DFT results

4H-SiC by Vashishta (force field) => volume 10.3 Å³/atom [expt.: SiC (R3m): volume 10.33 Å³/atom (diffraction)]
Hf3WSi8 (Amm2), on the lattice of Ti3WSi8 by r2SCAN meta-GGA => mean distance to the nearest neighbour 2.476 Å, mean distance from the Hf site to its 10 nearest neighbours 2.661 Å
ZrPtS2Se2 (Pm) by PBE+D3(BJ) => calculated smallest direct gap 0.646 eV
Zn2PbBi (Pm, No. 6) by DFT (PBE) => density of states within about 0.2 eV of the Fermi level 0.412 states/eV per atom, mean Fermi velocity 9.397 10⁵ m/s
PtVSi (P63/mmc, No. 194), +0.75% (0001) biaxial strain by CHGNet 0.3.0 (machine-learned potential) => volume 14.0 Å³/atom
Al2YScO6 (P3m1, No. 156) by DFT (PBE) => density 4.255 g/cm³, mean distance to the nearest neighbour 2.032 Å, lattice constant a 3.284 Å, lattice constant c 11.86 Å, mean distance from the Al site to its first shell of neighbours 2.084 Å
Al4PAs3 (Cm, No. 8) by DFT (PBE) (remark: doubtful) => electron effective mass 0.32 m_e
CrB-type CuZr by MACE-MPA-0 (machine-learned potential) => energy relative to the Cm structure 2.72 meV/atom
CoF2 (P42/mnm) by r2SCANh => calculated smallest direct gap 3.722 eV, largest spin moment on one atom 2.774 μB [expt.: ordered moment 2.57 μB (for Co, at a low temperature)]
VFeC (P3m1, No. 156), at 2 GPa by DFT (PBE) => magnetic moment 0.36 μB/atom
WMoNi2 (Pmm2, No. 25) by LAK => volume 13.5 Å³/atom
MoO3, two-dimensional structure by DFT (PBE) => lattice constant a 3.679 Å, lattice constant b 3.930 Å, mean distance to the nearest neighbour 1.766 Å, height between the outermost atoms 6.384 Å
Zn5SSe2Te2 (R3m), +1.2% uniaxial strain along [11-20] by DFT (PBE) => mean transverse strain -0.332 %
ScGaO3 (C2/m), +2.25% shear strain between [001] and [010] by DFT (PBEsol) => mean distance to the nearest neighbour 1.888 Å, shortest distance from Ga to its first shell of neighbours 1.838 Å, longest distance from Ga to its first shell of neighbours 1.866 Å
Tl2VCS (P-6m2), spins ferromagnetic by PW91 => density of states within about 0.4 eV of the Fermi level 0.468 states/eV per atom, spin polarisation near the Fermi level 57.74 %
RbAu5 (P6/mmm, No. 191) by SCAN => density of states within about 0.2 eV of the Fermi level 0.214 states/eV per atom
MoSeO4 (P2/m, No. 10) by DFT (PBEsol) => magnetic moment 0.00 μB/atom
SrCaF4 (R-3m) by DFT (PBEsol) => static dielectric constant 8.2
Nd2NiO4 (I4/mmm, No. 139), -2% (110) biaxial strain by DFT (PBEsol) => volume 12.1 Å³/atom [expt.: unstrained Nd2NiO4 (I4/mmm): volume 12.96 Å³/atom (diffraction)]
PbSi5C6 (P3m1) by GFN1-xTB (tight binding) => volume 12.2 Å³/atom
CoFe (Cmmm, No. 65), at 8 GPa by DFT (PBE) => magnetic moment 2.16 μB/atom [expt.: CoFe (CsCl type (B2), Pm-3m) at ambient pressure: saturation moment per atom 2.35 μB (atomically ordered)]
Hf2Li (I4/mmm, No. 139) by DFT (PBEsol) => formation energy 0.16 eV/atom
α-Na2MoO4, +2% biaxial (001) strain at constant perpendicular cell length by DFT (PBEsol) (remark: without LO-TO splitting) => highest zone-center phonon 885 cm-1 [expt.: unstrained Na2MoO4 (cubic spinel, Fd-3m): highest zone-centre phonon 888 cm⁻¹ (powder, 300 K, Raman spectroscopy)]
Sb (Cmce, No. 64), at 2 GPa by DFT-LDA => volume 27.9 Å³/atom [expt.: Sb (R-3m) at ambient pressure: volume 29.96 Å³/atom (4 K, diffraction)]